[GGA-PBEsol] YAlO3 (Imma), +1% biaxial strain in the (001) plane: maximum first-shell Al–neighbour separation r_max = 1.932 Å, out-of-plane strain normal to (001) = -0.560 %
[GGA-PBEsol] YIn2AlO6 (R3): conduction-band effective mass = 0.30 m_e
[PET-OMat-S (machine-learned potential)] Ta2MoOs (Fm-3m): speed of sound (longitudinal, polycrystalline) = 5.082 km/s, isotropic aggregate V_S = 2.752 km/s, elastic Debye temperature θ_D = 359.5 K
[CHGNet 0.3.0 (machine-learned potential)] ordered Hf0.5Ti0.5Si (Pmc21), uniaxial strain ε = -1.2% along [100]: volume = 16.1 A^3/atom
[GGA-PBEsol] Ba3P (P63/mcm), at 2 GPa: frequency of the lowest Γ-point optical mode (negative values denote imaginary frequencies) = 18.03 cm^-1
[r2SCAN+rVV10] h-BN (P63/mmc), +3% biaxial strain in the (0001) plane: strain-induced change in total energy = 51.24 meV per atom, average in-plane stress (tensile positive) = 29.25 GPa
[MACE-MPA-0 (machine-learned potential)] Ga3P2Sb (Imm2): polycrystalline shear modulus in the Voigt-Reuss-Hill approximation = 37.59 GPa, polycrystalline Young's modulus (Hill) = 95.17 GPa, ν_H = 0.266, H_V (empirical estimate) = 5.676 GPa, speed of sound (longitudinal, polycrystalline) = 5.044 km/s, isotropic aggregate V_S = 2.849 km/s
[PET-OMat-S (machine-learned potential)] MnFeGe (P63/mmc): volume = 12.3 A^3/atom
[HSE06 hybrid DFT] Na3PAs2Br2 (Fmm2): calculated energy gap = 1.23 eV
[PBE+D4] BaBiO2Cl (Cmcm), -2% equibiaxial strain in (001): directionally averaged hole effective mass (harmonic mean) = 2.250 m_e
[vdW-DF-cx] ordered InTe0.5Se0.25S0.25 (P3m1), -1.5% equibiaxial strain in (0001): volume = 30.7 A^3/atom
[GGA-PBEsol] TiMoN2 (C2/m), -0.8% equibiaxial strain in (100): cell parameter a = 9.875 Å, lattice constant b = 5.612 Å, c = 5.493 Å, ρ = 7.499 g cm⁻³, avg. NN distance r_NN = 2.119 Å, shortest N–neighbor distance in the first coordination shell = 2.105 Å
[GGA-PBEsol] TiSiO4 (I41md), at 3 GPa: calculated energy gap = 1.52 eV
[PET-MAD-S 1.6 (machine-learned potential)] WAs (P63mc) (remark: doubtful: the cell is unstable against strain in DFT): C11 = 148.6 GPa, C12 = 159.2 GPa, C13 = 42.40 GPa, C33 = 631.5 GPa, C44 = 30.90 GPa
[r2SCAN meta-GGA] La5Sb3 (P63/mcm) (remark: doubtful): electronic DOS in a window of about ±0.4 eV centered on the Fermi energy = 0.976 states/eV per atom
[PBE+D3(BJ)] InSb3SeTe5 (Cm): average distance from the In site to its 3 nearest neighbors = 2.735 Å
[GGA-PBEsol] ordered Ga0.75Al0.25N (Cm), +3% [001] uniaxial strain, lateral dimensions fixed: directionally averaged hole effective mass (harmonic mean) = 0.461 m_e, strain-induced change in total energy = 10.47 meV per atom, axial stress under uniaxial loading (tensile positive) = 10.06 GPa
[DFT-LDA] Pb3Sn2O7 (Cmcm) (remark: doubtful: it includes the strain energy of another functional's geometry): enthalpy of formation = -1.60 eV per atom
[DFT-LDA] Sn2SiC (P-6m2): electronic DOS in a window of about ±0.2 eV centered on the Fermi energy = 0.562 states/eV per atom, ⟨v_F⟩ = 5.955 10⁵ m/s
[r2SCAN meta-GGA] ordered Ge0.5Sn0.5O2 (P21) (remark: doubtful: it includes the strain energy of another functional's geometry): enthalpy of formation = -1.61 eV per atom
[rev-vdW-DF2] Zn4SSe3 (Pmm2): enthalpy of formation = -0.40 eV per atom
[PBE+U] Eu2Cu12Zn3Ga2 (R-3m): cell parameter a = 8.886 Å, c = 12.78 Å
[GGA-PBE] ordered Na0.5Li0.5NbO3 (R3), -1% equibiaxial strain in (10-10): calculated smallest direct gap = 3.169 eV
[GFN1-xTB (tight binding)] ordered Ge0.25Si0.75 (Fmm2), uniaxial strain ε = -1% along [001]: strain-induced change in total energy = 0.531 meV per atom, axial stress under uniaxial loading (tensile positive) = -0.713 GPa
[GGA-PBEsol] Lu2Y (R-3m): volume = 28.6 A^3/atom
[GGA-PBEsol] BIBO (BiB3O6) (remark: doubtful): cell parameter a = 7.019 Å, lattice constant b = 5.211 Å; vs experiment: a = 7.12, b = 4.995, c = 6.508 Å (four-circle X-ray diffraction, on the paper's own axes)
[r2SCAN meta-GGA] hcp Ag (P63/mmc): volume = 17.4 A^3/atom; vs experiment: volume = 17.81 Å³/atom (diffraction)
[GGA-PBEsol] GaAlN2 (P3m1), +0.5% biaxial strain in the (0001) plane: out-of-plane strain normal to (0001) = -0.256 %
[GGA-PBEsol] CsGaF4 (I-4m2): mean clamped-ion dielectric constant = 2.102, zero-frequency electronic refractive index (directional average) = 1.450, refractive index difference n_e − n_o = 0.010
[PBE0@PBE] parascandolaite (KMgF3), +2.4% equibiaxial strain in (001): calculated energy gap = 9.73 eV
[DFT-LDA] ordered HfNiGe0.5Si0.5 (Pmn21): enthalpy of formation = -0.90 eV per atom
[PBEsol+D3(BJ)] fluorite-type LuH2 (Fm-3m), -2% equibiaxial strain in (001): calculated energy gap = 0.00 eV; vs experiment: unstrained LuH2 (cubic fluorite, Fm-3m): band gap = 0 eV (metallic, no gap)